DFT results

When SnS₂ in R-3m is calculated with SCAN+rVV10, the mean atomic volume is 24 Å³/atom.

When In₂Ga₃As₄Sb in I-4m2 is calculated with SCAN+rVV10, the mean atomic volume is 26 Å³/atom.

When FeSn₄ in I4/mmm is calculated with optB86b-vdW (remark: doubtful: it includes the strain energy of another functional's geometry), the formation energy is 0.0 eV/atom.

We ran PET-MAD-S 1.6 (machine-learned potential) on Cu₂HgSiSe₂Te₂ in Fmm2 and found that its isotropic shear modulus μ (Hill approximation) is 23.05 GPa, its aggregate Young's modulus Y (VRH) is 60.96 GPa, its νH is 0.322, its longitudinal sound velocity vl (polycrystalline) is 3.733 km s⁻¹, its S-wave velocity of the polycrystalline material is 1.912 km s⁻¹ and its elastic Debye temperature θD is 217.2 K.

When Cd₄Hg₂STe₅ in P3m1 (under biaxial strain of +2% in the (0001) plane, other dimensions fixed) is calculated with HSE, the calculated electronic band gap is 0.4 eV.

When gamma-GaSe in R3m (under uniaxial strain of +2% in the [1-100] direction, other dimensions fixed) is calculated with HSE06+D3, the lowest zone-center optical phonon frequency (negative if imaginary) is 57.54 cm⁻¹.

When TiZrIn in I4mm is calculated with GGA-PBEsol, the density of electronic states g(E) within roughly 0.2 eV on either side of the Fermi level is 0.719 states/eV per atom, the Fermi-surface average of vF is 3.111 10⁵ m/s, the Drude plasma energy ħω_p averaged over directions is 3.355 eV, the basal-plane Drude plasma energy ħω_p is 3.934 eV, the c-axis unscreened plasma energy is 1.680 eV and the direction-averaged ρλ is 16.23 10⁻¹⁶ Ω m².

When HgZn7S6Te2 in P3m1 is calculated with r²SCAN (remark: without LO-TO splitting), the highest phonon wavenumber at q = 0 (without LO–TO splitting) is 337 cm⁻¹.

When K₂ZnSe₂ in Immm is calculated with RS-DDH, the calculated electronic band gap is 1.9 eV. In the lab, K2ZnSe2 (Ibam) shows a band gap of 3.4 eV (powder, diffuse reflectance).

We ran MACE-MPA-0 (machine-learned potential) on TiPH in F-43m and found that its lowest zone-center optical phonon frequency (negative if imaginary) is 276.6 cm⁻¹.

We ran HSE on MgTe in F-43m (-1% biaxial strain in the (111) plane) and found that its calculated electronic band gap is 3.3 eV. As measured, unstrained MgTe (F-43m) has a band gap of 3.5 eV (quoted in the Experimental column of Table 1).

When delafossite YCuO₂ in R-3m is calculated with HSE, the calculated electronic band gap is 3.9 eV. In the lab, YCuO2 (phase not stated) shows an optical gap of 3.5 eV.

We ran rVV10 on VSn₃Se₈ in P2/m and found that its formation energy is -0.3 eV/atom.

We ran PET-OMAD-S (machine-learned potential) on Be₃ZnSeTe₃ in Pm (+1% isotropic strain within the (100) plane) and found that its mean atomic volume is 23 Å³/atom.

When In5GaAs6 in P31m is calculated with GGA-PBEsol, the bulk modulus K is 57 GPa.

We ran PBEsol+DMFT on MnNi₃S₄ in P-43m (-2.25% isotropic strain within the (110) plane) and found that its max. long-lived d moment (PM state) is 0.100 μB, its instantaneous d-shell moment (maximum over sites) is 1.979 μB and its m*/m_band is 1.340.